Simulation summary

Task: estimate the HSE06@PBE result for chalcopyrite InGaP2 [I-42d] (+1.5% biaxial strain in the (001) plane).
Answer: calculated bandgap 1.7 eV
As measured, unstrained InGaP2 (alloy, F-43m) has a band gap of 1.9 eV (295 K).

Q: What does PBEsol give for Fe3Co2Pt [P4/mmm] (-2.25% biaxial strain parallel to (001), zero out-of-plane strain)?
A: The calculated bandgap is 0.0 eV.

Q: What does PBE0@PBE give for Ga3P2As [Cm] (Imm2 atomic arrangement)?
A: The calculated bandgap is 2.7 eV.

Q: What does HSE06 give for ScAlGaN3 [P3m1]?
A: The calculated bandgap is 2.5 eV.

Q: What does HSE06 give for a two-dimensional structure of Ti2W2MoS10?
A: The calculated bandgap is 0.5 eV.

Task: estimate the PBEsol result for HgCd2Zn2S5 [R3m] ((0001) in-plane biaxial strain of +3%).
Answer: calculated bandgap 0.6 eV

Q: What does GW (G0W0@PBEsol) give for In2GaAlN4 [P3m1]?
A: The calculated bandgap is 1.1 eV.

Q: What does HSE06 give for 1T-tin diselenide (-2.25% strain applied along the [0001] axis)?
A: The calculated bandgap is 0.7 eV.
When SnSe2 (P-3m1) is measured, the band gap is 1.0 eV (n-type).

Task: estimate the r²SCAN result for CdS [P63mc].
Answer: calculated bandgap 1.6 eV
In the lab, CdS (zincblende, F-43m) shows a band gap of 2.37 eV.

Q: What does HSE06@PBE give for α-silicon nitride ((10-10) in-plane biaxial strain of +0.8%)?
A: The calculated bandgap is 6.1 eV.
In the lab, unstrained Si3N4 (P31c) shows an optical gap of 5.6 eV (powder, diffuse reflectance edge).

Task: estimate the PBEsol result for TaWSe2Te2 [P3m1] ((0001) in-plane biaxial strain of -1.5%).
Answer: calculated bandgap 0.0 eV

Task: estimate the HSE06@PBE result for a two-dimensional structure of Sn2S3Se (isotropic in-plane strain of +3%).
Answer: calculated bandgap 1.9 eV